Computed values

TiHf3C3N (No. 160), (0001) in-plane biaxial strain of +1%, no out-of-plane cell relaxation by LDA => calculated E_gap 0.00 eV
Mg3Cd2O5 (Immm), +3% biaxial strain in the (001) plane, other dimensions held by r2SCAN => calculated E_gap 1.82 eV
LaLuSc2O6 (No. 164) by MS2 => calculated E_gap 3.43 eV
HfZr2TiO8 (No. 6), [010]–[100] shear strain: +2.4% by HSE06 => calculated E_gap 3.88 eV
NaMoO3 (R-3c), started as R3c by PBE => calculated E_gap 0.00 eV
Mg3MnO4 (C2/m) by r2SCAN => calculated E_gap 2.55 eV
PbZn4Se5 (R3m) by AM05 => calculated E_gap 0.66 eV
Na2Re2AsP (No. 99), (001) in-plane biaxial strain of +3%, no out-of-plane cell relaxation by r2SCAN => calculated E_gap 0.00 eV
Ge4SSe3 (Pmc21), -1% uniaxial strain along [100] by HSE06@PBE => calculated E_gap 1.29 eV [experiment: GeS0.25Se0.75 (alloy, Pnma): band gap 1.27 eV (nanostructure, diffuse reflectance)]
RuCo3Si8 (No. 12), P = 10 GPa by PBE => calculated E_gap 0.00 eV
ordered In0.5Al0.5P (No. 115), [001] axis strained uniaxially by +0.8% by GW (G₀W₀@PBE) => calculated E_gap 2.22 eV [experiment: In0.5Al0.5P (zincblende random alloy, F-43m): smallest direct gap 2.6 eV (film, low-temperature optical absorption)]
BaSe (No. 225), constrained to the SrSe lattice by GW (G₀W₀@PBE) => calculated E_gap 2.73 eV [experiment: unstrained BaSe (Fm-3m): band gap 3.58 eV]
shandite-type Co3In2S2 by PBE => calculated E_gap 0.00 eV [experiment: band gap 0 eV (a metal, no gap)]
anhydrite (CaSO4) (Cmcm) by HSE06@PBE => calculated E_gap 8.13 eV
ordered Si1.5Ge1.5N4 (No. 6), (001) in-plane biaxial strain of -0.75% by PBEsol+D3(BJ) => calculated E_gap 3.35 eV
MgCdZn2O4 (No. 156), (11-20) in-plane biaxial strain of +1% by PBEsol => calculated E_gap 0.49 eV